First-principles data

Crystal & Symmetry & Case & Theory & Remark & Result & measured \\
\hline
Sr2Au5Zn5 & Pmmm & - & DFT-r2SCAN & - & magnetic moment 0.0 μB per atom & - \\
Rh₃Cu₂Sb & P6̄2m, No. 189 & - & DFT-r2SCAN & - & incompressibility 202 GPa & - \\
Ba3HfNb4O15 & P4bm & - & r²SCANh & - & ΔH_f -3.2 eV/atom & - \\
ScAsO3 & Pnma & - & DFT-HSE06 & - & ΔH_f -2.4 eV/atom & - \\
BaPd₃As & Imma, No. 74 & - & r²SCAN with the coupling to phonons & - & Sommerfeld coefficient γ (r2SCAN, SOC-corrected where applicable) 4.22 mJ/(mol K²) & - \\
TlAgHgSe₃ & Cm, No. 8 & - & r²SCAN+rVV10 & - & atomic volume 29 A^3/atom & - \\
SnTe₂ & P3̄m1, No. 164 & - & r²SCAN, from the Fermi surface & - & average plasma frequency (r2SCAN) 6.53 eV & - \\
ferroelectric SrBi₂Ta₂O₉ & - & - & r²SCAN with the gap of HSE06, with independent particles & - & imaginary refractive index k of the film at 248 nm 0.21; film refractive index at 248 nm 3.00 & - \\
La₃InTe₆ & Pnnm, No. 58 & - & r²SCAN, of the electrons alone, at long wavelengths & - & RI 3.382; Δn 0.210 & - \\
Mg3ZnO4 & Cm & - & r²SCAN+rVV10 & - & ρ_calc 3.58 g/cc; formation energy with respect to competing phases 98 meV/atom; atomization energy per atom 4.90 eV/atom & - \\
Sr₂Au₂Sn & P4/mbm, No. 127 & - & r²SCAN+rVV10 & - & intraband plasma frequency for a-axis polarisation 4.03 eV; b-axis plasma frequency 4.03 eV; plasma energy along the c direction 5.13 eV; plasma frequency maximized over polarization directions 5.13 eV & - \\
double perovskite Sr₂YNbO₆ & - & - & DFT-HSE06 & - & calculated band gap 4.9 eV & band gap 3.9 eV (powder, diffuse reflectance) \\
wurtzite LaN & - & - & r²SCAN+rVV10 & - & ΔH_f -1.5 eV/atom & LaN (NaCl type, Fm-3m): formation enthalpy -72 kcal/mol \\
Sc₅In₂Bi₂ & Cmce, No. 64 & - & r²SCAN+rVV10 & the magnetic order is undecided & magnetic moment 0.1 μB per atom & - \\
Hf8Ni4N & Imma & - & DFT-r2SCAN & - & magnetic moment 0.0 μB per atom & - \\
PrRh₆Ge₄ & P6̄m2, No. 187 & - & r²SCAN, for the best-conducting or the mean polarisation & above a zero of ε1 at 0.60 eV that is too damped to count & ħω_p of the lowest plasmon (most conductive polarisation or polarisation average) 18.38 eV & - \\
cubic RhSi & P2₁3, No. 198 & - & DFT-PBEsol & - & incompressibility 248 GPa & - \\
Zr₃Al₂O & P4₁32, No. 213 & - & DFT-r2SCAN & - & atomic volume 17 A^3/atom & - \\
VRh & Cmmm, No. 65 & - & DFT-r2SCAN & - & ΔH_f -0.4 eV/atom & - \\
K₂GeAs₂ & Ibam, No. 72 & (1 3 0) facet & r²SCAN+rVV10 & - & surface energy γ 0.3 J/m2 & - \\
wurtzite BeO & P6₃mc, No. 186 & - & a thermal average over PBEsol's bands (fitted to HSE06's) & - & electron conductivity effective mass (HSE06) 0.591 m0 & - \\
delafossite CuFeO₂ & - & temperature: 150 & r²SCAN+U & without scattering by spins & largest principal value of the r2SCAN+U BTE lattice thermal conductivity tensor at 150 K 94.70 W/(m K); directionally averaged isotopically pure lattice thermal conductivity κ_lat at 150 K from the Boltzmann transport equation with r²SCAN+U 65.44 W/(m K); κ_ph,a (150 K, r2SCAN+U BTE) 46.27 W/(m K); lattice thermal conductivity along the b axis at 150 K (BTE, r2SCAN+U) 46.27 W/(m K); c-axis lattice thermal conductivity at 150 K from the Boltzmann transport equation with r2SCAN+U 94.70 W/(m K) & - \\
NdOCl & P4/nmm & - & DFT-HSE06 & 4f levels left out & calculated band gap 6.1 eV & NdOCl (P4/nmm): band gap 4.57 eV (nanostructure) \\
CdAlSbSe & R3m, No. 160 & - & Boltzmann equation in r²SCAN+rVV10 & - & fraction of the phonon thermal conductivity carried by interband tunneling at 300 K (r2SCAN BTE) 0.64 %; ratio of maximum to minimum directional lattice thermal conductivity at 300 K from the Boltzmann transport equation with the r2SCAN functional 1.21; r2SCAN BTE phonon thermal conductivity κ_ph in the direction of poorest heat conduction at 300 K 7.72 W/(m K); mean ratio of phonon line width to phonon frequency at 300 K (DFT-BTE, r2SCAN) 1.06 %; isotropic average of the lattice thermal conductivity tensor at 300 K (Boltzmann transport, r2SCAN meta-GGA) 8.82 W/(m K) & - \\